First-principles data

Task: estimate the MACE-MPA-0 (machine-learned potential) result for CaLaNi2O6 (Fm-3m) (remark: without LO-TO splitting).
Answer: ω_max(Γ) 446 cm^-1

Task: estimate the r2SCAN meta-GGA result for barium titanium selenide (BaTiSe3) (Amm2) (remark: doubtful: the gap is so narrow that the bands may be crossed or inverted).
Answer: computed energy band gap 0.11 eV
Measurements on BaTiSe3 (P31c) find a band gap of 0.2 eV (lowest absorption edge in polarised infrared transmission).

Q: What does DFT-LDA give for W4MoC5 (Cm) (-3% uniaxial strain along [010])?
A: The computed energy band gap is 0.00 eV.

Task: estimate the AM05 result for GeSi2O6 (C2) (remark: doubtful).
Answer: hole effective mass (harmonic mean over directions) 3.436 m0

Q: What does r2SCAN+rVV10 give for Ge2V2Te5 (P-3m1) (ordered P-3m1 structure with 29% unlike-atom pairs)?
A: The net magnetization is 0.46 μ_B/atom.

Task: estimate the PBE+D3(BJ) result for MoSbF (P-6m2) (on the lattice of MoAsF).
Answer: mean nearest-neighbor separation 2.552 Å and ⟨d_NN⟩ (Sb site, 9-fold coordination) 2.852 Å

Task: estimate the DFT (PBEsol) result for Nb2Si (P-3m1).
Answer: formation energy per atom -0.09 eV atom⁻¹

Task: estimate the DFT-LDA result for rock-salt tantalum carbide.
Answer: near-Fermi-level density of states (DOS, window half-width ≈ 0.2 eV) 0.310 states/eV per atom and average electron speed at the Fermi level 9.662 10⁵ m/s

Task: estimate the HSE06@PBE result for Cd3SiGe2N6 (C2/m).
Answer: computed energy band gap 1.52 eV

Task: estimate the DFT (PBEsol) result for TiNbGe2Si2 (C2).
Answer: formation energy per atom -0.55 eV atom⁻¹

Q: What does DFT (PBE) give for AuGa2 (P-3m1)?
A: The mean atomic volume is 18.8 Å3/atom.
Measurements on AuGa2 (Fm-3m) find a volume of 18.57 Å³/atom (diffraction).

Q: What does DFT (PBEsol) give for Pt2Fe3 (Immm)?
A: The computed energy band gap is 0.00 eV.

Task: estimate the PBE+D3(BJ) result for ordered HfS1.75Se0.25 (P3m1) (biaxial ε_∥ = -1.5%, (0001) plane) (remark: doubtful).
Answer: hole effective mass (harmonic mean over directions) 0.376 m0

Task: estimate the GFN1-xTB (tight binding) result for gallium nitride (GaN) (biaxial ε_∥ = -2%, (0001) plane).
Answer: mean atomic volume 12.6 Å3/atom
Experimentally, unstrained GaN (P63mc) has a volume of 11.52 Å³/atom (diffraction).

Task: estimate the MACE-MPA-0 (machine-learned potential) result for IrPt2PdSi4 (Pm) (+3% uniaxial strain along [001]).
Answer: strain-induced change in total energy 7.151 meV per atom and uniaxial stress (tension positive) 5.114 GPa

Task: estimate the DFT (PBEsol) result for Ni2GaSb (Pmn2_1) (biaxially strained by +3.6% in the (001) plane, cell otherwise fixed).
Answer: mean nearest-neighbor separation 2.474 Å, minimum first-shell distance around Sb 2.520 Å and largest Sb–ligand distance in the first coordination shell 2.679 Å

Task: estimate the DFT-LDA result for KTi2CP (P4mm).
Answer: formation energy per atom -0.44 eV atom⁻¹

Q: What does PET-OMAD-S (machine-learned potential) give for Ni3Zn2Al (P4/mmm) (uniaxial [110] strain of -1.2%)?
A: The strain-induced change in total energy is 0.487 meV per atom and the uniaxial stress (tension positive) is -1.405 GPa.

Q: What does DFT (PBEsol) give for YZnPO (R-3m) (biaxial ε_∥ = +1.6%, (10-10) plane)?
A: The unit-cell parameter a is 3.834 Å, the c-axis lattice parameter is 30.47 Å, the calculated density is 5.104 g/cm³, the mean nearest-neighbor separation is 2.303 Å, the minimum first-shell distance around Y is 2.255 Å and the largest Y–ligand distance in the first coordination shell is 2.304 Å.
Experimentally, unstrained YZnPO (R-3m) has a = 3.883 Å.

Q: What does PET-OMat-S (machine-learned potential) give for NbMoPt6 (P-6m2) (uniaxial [0001] strain of +1%)?
A: The mean atomic volume is 15.8 Å3/atom.

Task: estimate the SevenNet-0 (machine-learned potential) result for Fe14CoNi (Cmmm) (biaxial ε_∥ = -1%, (001) plane).
Answer: strain-induced change in total energy 2.301 meV per atom and average in-plane stress (σ_xx + σ_yy)/2 (tensile > 0) -3.189 GPa

Task: estimate the PBE+D3(BJ) result for SrAg2Ga (R-3m).
Answer: near-Fermi-level density of states (DOS, window half-width ≈ 0.2 eV) 0.510 states/eV per atom and average electron speed at the Fermi level 6.796 10⁵ m/s

Q: What does r2SCAN meta-GGA give for SrSn3 (Pm-3m) (remark: doubtful)?
A: The near-Fermi-level density of states (DOS, window half-width ≈ 0.2 eV) is 0.336 states/eV per atom and the average electron speed at the Fermi level is 5.474 10⁵ m/s.

Task: estimate the DFT (PBE) result for an atomically thin sheet of ReMoS4 (uniaxial ΔL/L_0 = +0.8% along the in-plane direction orthogonal to a shortest lattice vector).
Answer: near-Fermi-level density of states (DOS, window half-width ≈ 0.2 eV) 0.490 states/eV per atom

Q: What does MACE-MPA-0 (machine-learned potential) give for HfZrNb2O8 (P2/m)?
A: The Hill shear modulus is 89.06 GPa and the aggregate Young's modulus Y (VRH) is 240.4 GPa.

Task: estimate the CHGNet 0.3.0 (machine-learned potential) result for rhombohedral trinickel diselenide (R32) (biaxial ε_∥ = -0.5%, (0001) plane).
Answer: lowest zone-center optical phonon frequency (negative if imaginary) 101.7 cm^-1

Q: What does DFT (PBE) give for InAlMgO4 (R3m)?
A: The formation energy per atom is -2.37 eV atom⁻¹.

Task: estimate the DFT-LDA result for ordered InSe0.5S0.5 (Pm) (biaxial ε_∥ = -2.4%, (001) plane).
Answer: electron effective mass m* 0.11 m0

Task: estimate the r2SCAN meta-GGA result for HfZrSe4 (P21/m) (-1% uniaxial strain along [100]).
Answer: mean atomic volume 23.3 Å3/atom

Task: estimate the PET-OMat-S (machine-learned potential) result for YInNi2O6 (R3).
Answer: lowest zone-center optical phonon frequency (negative if imaginary) 128.7 cm^-1

Q: What does PBE+D3(BJ) give for rock-salt scandium monoselenide (Fm-3m)?
A: The calculated density is 5.217 g/cm³, the mean nearest-neighbor separation is 2.702 Å, the unit-cell parameter a is 5.404 Å and the minimum nearest-neighbour distance for Sc is 2.702 Å.
As measured, it has a = 5.398 Å (NaCl type, 298 K).

Task: estimate the DFT (PBEsol) result for Pt2Mo-type MoNi2 (Immm).
Answer: near-Fermi-level density of states (DOS, window half-width ≈ 0.2 eV) 0.712 states/eV per atom and average electron speed at the Fermi level 3.825 10⁵ m/s